Simulation summary

## RbK2Nb3O9 (space group P3m1)
PBEsol results
remark: doubtful
hole eff. mass (directional harmonic avg.): 1.671 m_e

## AuMoV2 (space group P4/mmm, No. 123)
PET-OMAD-S (machine-learned potential) results
G_Hill: 75.33 GPa
Hill-averaged Young's modulus: 200.9 GPa
second-order elastic constant C11: 295.6 GPa
second-order elastic constant C12: 163.8 GPa
second-order elastic constant C13: 148.3 GPa
second-order elastic constant C33: 294.1 GPa

## Li2TeIBr5 (space group Cm), -1% uniaxial strain along [100]
rVV10 results
minimum optical phonon frequency ω_min at the Γ point (imaginary modes negative): 57.38 1/cm

## RhFr2F5 (space group P4/mmm, No. 123)
HSE06 results
calculated band gap: 2.48 eV

## Al3N2P (space group I-4m2, No. 119), on the lattice of Ga3N2P
HSE06 results
calculated direct band gap: 1.224 eV

## Ta2Ag4AsPO12 (space group P1, No. 1)
PBEsol results
E_f: -1.63 eV per atom

## Al6CuAg (space group P4/mmm, No. 123)
LDA results
density of states N(E) averaged over approximately EF ± 0.2 eV: 0.353 states/eV per atom

## Ga6CdZn2W3 (space group Fmmm, No. 69)
PET-OMAD-S (machine-learned potential) results
incompressibility: 153 GPa

## Cd2CaCs2Te4 (space group C2/m, No. 12)
SOGGA11 results
CBM effective mass: 0.54 m_e

## CaFr2Te2 (space group Ibam, No. 72)
r2SCAN results
E_f: -1.45 eV per atom

## Ni5SiAs (space group P4/mmm, No. 123), +0.5% uniaxial strain along [001]
HSE03 results
V/N: 11.5 A^3/atom

## ErPtBi (space group F-43m), on the lattice of ErPtSb
r2SCAN results
net spin moment: 0.98 μB/atom

## Sc2AuAl (space group P4/mmm)
HSE06 results
calculated band gap: 0.00 eV

## ThCr2Si2-type Rh2SrAs2
OFR2 results
calculated band gap: 0.00 eV

## Al2CuNiPt2Ti2 (space group P-4m2, No. 115), at 2.5 GPa
PBEsol results
relative volume change: -1.293 %

## AlB2N3 (space group I-4m2, No. 119), at 3 GPa
PBEsol results
V/N: 7.2 A^3/atom

## ZnVHf (space group P4/nmm, No. 129)
PBEsol results
mass density: 10.04 g/cc
nearest-neighbor distance averaged over all atoms: 2.630 angstrom
lattice constant a: 3.674 angstrom
cell length c: 7.224 angstrom
mean bond length between the Zn site and its 9 nearest neighbours: 2.668 angstrom

## K2Al2SeS3 (space group P1)
r2SCAN results
average high-frequency dielectric constant: 3.026
orientationally averaged refractive index in the long-wavelength limit: 1.740

## Ag2BaSiSe3S (space group Cm, No. 8)
DSH results
calculated band gap: 2.02 eV

## MgPb4Se2Te3 (space group R3m, No. 160)
GFN1-xTB (tight binding) results
minimum optical phonon frequency ω_min at the Γ point (imaginary modes negative): 41.18 1/cm

## InGaAl2P4 (space group I-4)
r2SCAN results
minimum optical phonon frequency ω_min at the Γ point (imaginary modes negative): 100.6 1/cm
mean κ_lat (T = 300 K): 28.65 W/m·K
κ_lat ⊥ c at 300 K: 29.41 W/m·K
lattice thermal conductivity parallel to c (300 K): 27.13 W/m·K
Tr(κL)/3 at 300 K with zero isotopic mass variance: 28.95 W/m·K

## Cu2NiPt (space group I-4m2, No. 119)
PBEsol results
remark: without LO-TO splitting
maximum zone-center phonon frequency (no LO-TO splitting): 250 1/cm

## LiGeP (space group P3m1, No. 156)
r2SCAN results
V/N: 19.0 A^3/atom

## Al2PtHf6 (space group P-62m, No. 189)
HSE06 results
E_f: -0.53 eV per atom

## LiCrSe2 (space group R3m)
LDA results
largest local magnetic moment (spin contribution): 2.780 Bohr magnetons

## Cd2BeSTe2 (space group I-4m2, No. 119)
LDA results
incompressibility: 59 GPa

## SiO2 (space group C2221, No. 20), at 2 GPa
r2SCAN results
lattice constant a: 4.745 angstrom
unit-cell edge length b: 8.717 angstrom
cell length c: 7.954 angstrom
mass density: 2.426 g/cc
nearest-neighbor distance averaged over all atoms: 1.605 angstrom
shortest O–X distance (X in the first shell): 1.598 angstrom
observed: SiO2 (C2221): a = 5.034, b = 8.755, c = 8.212 Å (diffraction, on the paper's own axes); SiO2 (α-tridymite, C2221) at ambient pressure: density = 2.26 g/cm³ (natural mineral)

## HfTi2AlC4 (space group Pmmm)
LAK results
calculated band gap: 0.00 eV

## NiPdIn4 (space group P4/mmm)
HSE06 results
density of states N(E) averaged over approximately EF ± 0.2 eV: 0.353 states/eV per atom

## Ga2In2As3Sb (space group R3m, No. 160)
LDA results
calculated band gap: 0.00 eV

## In2Mg6N (space group P4/mmm, No. 123)
LDA results
remark: doubtful: the average over energy may be far from the value at the Fermi level itself, and can even change the other way
density of states N(E) averaged over approximately EF ± 0.2 eV: 0.312 states/eV per atom

## ZnAt2 (space group C2/c, No. 15)
optPBE-vdW results
V/N: 43.6 A^3/atom